Task: estimate the MACE-MPA-0 (machine-learned potential) result for a two-dimensional structure of GeCrTe3 (biaxial strain ε_∥ = +4%).
Answer: elastic strain energy 25.27 meV per atom and mean in-plane 2D stress (positive = tensile) 2.216 N/m

Q: What does revPBE give for SnGeO4 in I4_1/a, #88 (remark: doubtful)?
A: The hole conductivity effective mass (directional harmonic mean) is 6.830 m₀.

Task: estimate the PBE+D3(BJ) result for NbW3S8 in P-6m2 (+1.2% biaxial strain in the (0001) plane).
Answer: lattice constant a 3.226 Å, c-axis length 24.00 Å, crystal density 6.914 g/cm3, average nearest-neighbor distance 2.429 Å, shortest Nb nearest-neighbour distance 2.449 Å and distance from niobium to the furthest atom in its first coordination sphere 2.449 Å

Task: estimate the r2SCAN meta-GGA result for Si7C in Amm2 (-1.2% biaxial strain in the (001) plane).
Answer: density of states within about 0.2 eV of the Fermi energy 0.054 states/eV per atom, elastic strain energy 3.415 meV per atom and mean in-plane stress σ_∥ (positive = tensile) -2.600 GPa

Q: What does vdW-DF give for AlIn5P6 in P-4m2, #115 (under 6 GPa) (remark: doubtful: the result may owe much to the strain of another method's geometry)?
A: The electron effective mass m* is 0.34 m₀.

Q: What does r2SCAN meta-GGA give for WZrS4 in Pc, #7?
A: The density of states within about 0.4 eV of the Fermi energy is 0.383 states/eV per atom.

Task: estimate the DFT (PBE) result for Pb2Mg2Ba in P4/nmm, #129 ((001)-plane biaxial strain: -0.75%).
Answer: computed electronic band gap 0.00 eV

Q: What does WC give for Sn2Cs2Br3I3 in Pmmm, #47 (remark: doubtful: it includes the strain energy of another functional's geometry)?
A: The ΔE_f is -1.19 eV per atom.

Task: estimate the DFT (PBEsol) result for CoVSi in Amm2, #38 ((001)-plane biaxial strain: +1.5%).
Answer: distance from cobalt to the furthest atom in its first coordination sphere 2.704 Å and ε_zz (z normal to the (001) plane) -0.980 %

Task: estimate the HSE06@PBE result for Al2GaPAs2 in P3m1, #156 (under uniaxial strain of +1.5% in the [0001] direction).
Answer: computed electronic band gap 1.95 eV

Task: estimate the r2SCAN meta-GGA result for a two-dimensional structure of Al2SeS (biaxial strain ε_∥ = +1%) (remark: without LO-TO splitting).
Answer: highest phonon wavenumber at q = 0 (without LO–TO splitting) 474 cm^-1

Q: What does DFT (PBE) give for c-HfO2?
A: The ΔE_f is -3.54 eV per atom.
In experiments on HfO2 (monoclinic, P21/c), the formation enthalpy is -1113 kJ/mol (298 K).

Task: estimate the DFT-LDA result for CO2 in P4_2/mnm, #136 (under 9 GPa).
Answer: relative enthalpy ΔH vs. the P6222 polymorph 776.6 meV per atom

Q: What does MACE-MPA-0 (machine-learned potential) give for NiNb3Si4 in Pm, #6?
A: The lowest zone-center optical phonon frequency (negative if imaginary) is 104.6 cm^-1.

Q: What does DFT (PBE) give for CoMnB3 in Cmcm, #63?
A: The largest atomic spin magnetic moment is 1.750 Bohr magnetons.

Q: What does rev-vdW-DF2 give for B2NSb in P-6m2, #187 (remark: without LO-TO splitting)?
A: The highest phonon wavenumber at q = 0 (without LO–TO splitting) is 1006 cm^-1.

Q: What does PBE+D4 give for cubic perovskite AlLaO3 (ε_biax = +2% in the (111) plane, all other strains zero)?
A: The computed electronic band gap is 3.41 eV.
Measurements on unstrained AlLaO3 (amorphous) find a band gap of 5.6 eV.

Q: What does PET-OMAD-S (machine-learned potential) give for AlZnScO4 in R3m, #160 ((0001)-plane biaxial strain: +1%)?
A: The lowest zone-center optical phonon frequency (negative if imaginary) is 106.3 cm^-1.

Task: estimate the DFT (PBEsol) result for cubic TiBaO3 (under uniaxial strain of -2.4% in the [110] direction).
Answer: cell volume per atom 12.4 Å^3/atom
Measurements on unstrained TiBaO3 (Pm-3m) find a volume of 13.61 Å³/atom (diffraction).

Q: What does DFT (PBEsol) give for CrLaGe3 in P6_3/mmc, #194?
A: The density of states within about 0.2 eV of the Fermi energy is 0.382 states/eV per atom, the spin polarization near the Fermi level is -43.30 % and the largest atomic spin magnetic moment is 1.477 Bohr magnetons.
In experiments on it, the ordered moment is 1.22 μB (hexagonal BaNiO3-type, for Cr, neutron diffraction).

Q: What does PBE+D3(BJ) give for TaInCl8 in P2, #3 (ε_biax = +1.5% in the (010) plane, all other strains zero)?
A: The average nearest-neighbor distance is 2.346 Å, the shortest Ta nearest-neighbour distance is 2.264 Å and the distance from tantalum to the furthest atom in its first coordination sphere is 2.581 Å.

Q: What does DFT (PBE) give for Zr3NbC4 in R-3m (+0.5% biaxial strain in the (0001) plane)?
A: The cell volume per atom is 12.7 Å^3/atom.

Q: What does DFT (PBEsol) give for SrY2CoO5 in Immm?
A: The distance from oxygen to the furthest atom in its first coordination sphere is 2.371 Å.

Task: estimate the DFT (PBE) result for Ni2CoRuSi8 in P2/m, #10.
Answer: density of states within about 0.4 eV of the Fermi energy 0.252 states/eV per atom